Calculated properties

formula; symmetry; system; method; remark; result; lab value
W3ReSe8; Imm2, no. 44; S substituting for Se (S_Se) (site 4 of 4), 1/16 substitution; rVV10; -; electronic density of states near the Fermi level (within about 0.4 eV) 0.203 states/eV per atom; -
CoCrP2; Pmc21, no. 26; -; r2SCAN+rVV10; -; magnetic moment 0.29 Bohr magnetons per atom; -
TaNbInC; P-6m2, no. 187; -; BEEF-vdW; -; electronic density of states near the Fermi level (within about 0.4 eV) 0.429 states/eV per atom; -
ZrSnTe4; Imma, no. 74; -; DFT (PBEsol); -; "electronic density of states near the Fermi level (within about 0.4 eV) 0.523 states/eV per atom; Hill shear modulus 9.87 GPa; VRH Young's modulus 26.50 GPa; Poisson's ratio (Hill) 0.343; polycrystalline longitudinal elastic wave velocity v_l 2.540 km/s; polycrystalline transverse sound velocity 1.241 km/s"; -
WSTe; -; neutral S-on-W antisite (6-fold site) in a sheet, 36-atom cell, from the pure elements; hybrid DFT (HSE06); -; E_form 5.34 eV; -
Ba2YAg3Bi4; P-4m2; neutral Ag vacancy (5-fold site), 30-atom cell; HSE03; -; electronic density of states near the Fermi level (within about 0.4 eV) 0.328 states/eV per atom; -
Mo5RuAl2; P-4m2, no. 115; neutral C interstitial defect (C_i), 32 atoms per supercell; r2SCAN+rVV10; -; electronic density of states near the Fermi level (within about 0.4 eV) 0.553 states/eV per atom; -
HfNi4Au; F-43m, no. 216; Pd substituting for Ni (Pd_Ni), 1/16 substitution; DFT-LDA; -; electronic density of states near the Fermi level (within about 0.4 eV) 0.736 states/eV per atom; -
orthorhombic MgGeN2; Pna21; As substituting for N (site 2 of 2), 1 in 16; hybrid DFT (HSE06); -; "calculated largest spacing between adjacent energy levels near the Fermi level 3.111 eV; calculated highest occupied to lowest unoccupied eigenvalue gap 3.111 eV"; MgGeN2 (Pna21): band gap 4.28 eV (film, optical transmittance)
LaAuGe; -; (11-20) film, roughly 9 angstroms thick, using the ordered phase's crystallographic axes, outermost gold atoms replaced by cadmium; hybrid DFT (HSE06); -; electronic density of states near the Fermi level (within about 0.2 eV) 0.808 states/eV per atom; -
YBr3; R-3, no. 148; sheet, 1L; DFT-LDA; -; calculated energy gap 3.90 eV; -
KSnFI2; P21/m; sheet, 1 layer; HSE06+D3; -; calculated direct gap E_g,dir 3.553 eV; -
W5As4; I4/m; (110) surface, 13.6 Å film; DFT (PBEsol); -; E_vac − E_F 4.20 eV; -
Pb2GeTeSe2; C2/m, no. 12; -; r2SCAN0; -; calculated energy gap 1.19 eV; -
Cu3AsS4; I-42m, no. 121; Ge substituting for As (Ge_As), 1/4 substitution; DFT-LDA; doubtful: it includes the strain energy of another functional's geometry; ΔE_sub -1.27 eV; -
TiPt4Se8Te2; P3m1, no. 156; neutral Cu interstitial defect (Cu_i), 45-atom supercell, elemental reference states; r2SCAN+D3(BJ); -; E_form 0.48 eV; -
Sr2Sc2O5; C2/m, no. 12; -; SevenNet-0 (machine-learned potential); -; "Hill shear modulus 41.41 GPa; VRH Young's modulus 105.3 GPa; Poisson's ratio (Hill) 0.271; polycrystalline longitudinal elastic wave velocity v_l 5.614 km/s; polycrystalline transverse sound velocity 3.146 km/s; Θ_D (elastic) 420.6 K"; -
KGa; Pnma, no. 62; neutral missing Ga atom (V_Ga), 32-atom cell, Ga-rich growth conditions; hybrid DFT (HSE06); doubtful: it includes the strain energy of another functional's geometry; E_form 0.99 eV; -
V3C; Cmcm, no. 63; -; r2SCAN+rVV10; -; electronic density of states near the Fermi level (within about 0.2 eV) 0.480 states/eV per atom; -
TiV3; P4/nmm; (101) surface, 8.7 Å film; HSE03; -; calculated energy gap 0.00 eV; -
Tc2P3; C2/m; (100) surface, 20.4 Å film; r2SCAN+SOC; -; E_vac − E_F 5.23 eV; -
MgBi2O6; P42/mnm; W substituting for Bi, 1 in 8; DFT (PBEsol); -; calculated highest occupied to lowest unoccupied eigenvalue gap 0.000 eV; -
Ag4CuZn5; P4/mmm, no. 123; (101)-oriented surface, t_film = 11.5 Å; DFT (PBEsol); -; electronic density of states near the Fermi level (within about 0.2 eV) 0.259 states/eV per atom; -
NbNi; P4/mmm; (110) surface, 3.8 Å film; DFT (PBEsol); -; E_vac − E_F 4.05 eV; -
Sr4TaTi3O12; Im-3m, no. 229; neutral missing O atom (V_O) (next to 1 Ta and 1 Ti), 40-atom supercell, elemental reference states; hybrid DFT (HSE06); doubtful: it includes the strain energy of another functional's geometry; E_form 6.43 eV; -
VW2Cr3; P4/mmm, no. 123; (101)-oriented surface, t_film = 11.2 Å; hybrid DFT (HSE06); -; E_vac − E_F 3.92 eV; -
Pt4NiAg; P4/mmm, no. 123; (110)-oriented surface, t_film = 3.9 Å; BEEF-vdW; doubtful: it includes the strain energy of another functional's geometry; surface energy σ 1.72 J/m²; -
TiGe3O8; Pmmm, no. 47; -; DFT (r2SCAN); -; "unit-cell edge length a 2.881 angstrom; b lattice parameter 6.317 angstrom; unit cell dimension c 6.336 angstrom"; -
Ni2Ga2Al; P-3m1, no. 164; (11-20)-oriented surface, t_film = 6.0 Å; hybrid DFT (HSE06); doubtful: it includes the strain energy of another functional's geometry; surface energy σ 1.59 J/m²; -
Sc2Co3Ga; P63/mmc, no. 194; -; DFT (PBEsol); -; E_form -0.48 eV atom⁻¹; -
SbS2; C2/m, no. 12; Bi substituting for Sb (Bi_Sb) (site 2 of 2), 1/12 substitution; optB88-vdW; -; "calculated largest spacing between adjacent energy levels near the Fermi level 1.067 eV; calculated highest occupied to lowest unoccupied eigenvalue gap 1.067 eV"; -
TaMo3Se7Te; P3m1, no. 156; neutral missing Mo atom (V_Mo) (site 1 of 3), 36 atoms per supercell; r2SCAN+rVV10; -; electronic density of states near the Fermi level (within about 0.4 eV) 0.375 states/eV per atom; -